## monoclinic ClF (chlorine monofluoride) (space group P2₁/c, monoclinic), under an applied pressure of 1.5 GPa
DD-r²SCANH results
theoretical band gap: 6.12 eV

## triclinic SbCl₂Br (space group P1, triclinic)
HISS results
theoretical band gap: 3.20 eV

## TiSe2 (space group R3m)
PBEsol+DMFT results
theoretical band gap: 0.00 eV
experiment: TiSe2 (1T, normal state (1x1x1), P-3m1): band gap 0.08 eV (300 K, ARPES)

## PbNbO3 (space group Pm-3m), on the lattice of BaNbO3
LDA (VWN) results
theoretical band gap: 0.00 eV

## rhombohedral HgPb₃Se₃Te (space group R3m, rhombohedral), under an applied pressure of 8 GPa
hybrid DFT (HSE06) results
remark: doubtful
theoretical band gap: 0.29 eV

## cubic MgZrIrIn (space group F4̄3m, cubic), +3% axial strain along [110] at fixed cross-section
hybrid DFT (HSE06) results
theoretical band gap: 0.98 eV

## SnCl3 (space group C2/m), at 8 GPa
HSEsol results
remark: doubtful: the cells may differ in a second way, such as a distortion that only some of them made, so their differences needn't come from the stated change
theoretical band gap: 2.53 eV

## hexagonal Zn₄Pt₂GaSi (space group P6̄m2, hexagonal)
DFT (PBEsol) results
theoretical band gap: 0.00 eV

## tetragonal NaBaP (space group P4/nmm, tetragonal)
hybrid DFT (HSE06) results
theoretical band gap: 1.13 eV

## Li2PbGeSe4 (space group I-42m)
hybrid DFT (HSE06) results
theoretical band gap: 2.36 eV

## tetragonal Ba₃LaO₄ (space group I4/mmm, tetragonal)
hybrid DFT (HSE06) results
theoretical band gap: 0.00 eV

## monoclinic TlSiTe₃ (space group C2/m, monoclinic)
r²SCAN+rVV10 results
theoretical band gap: 0.00 eV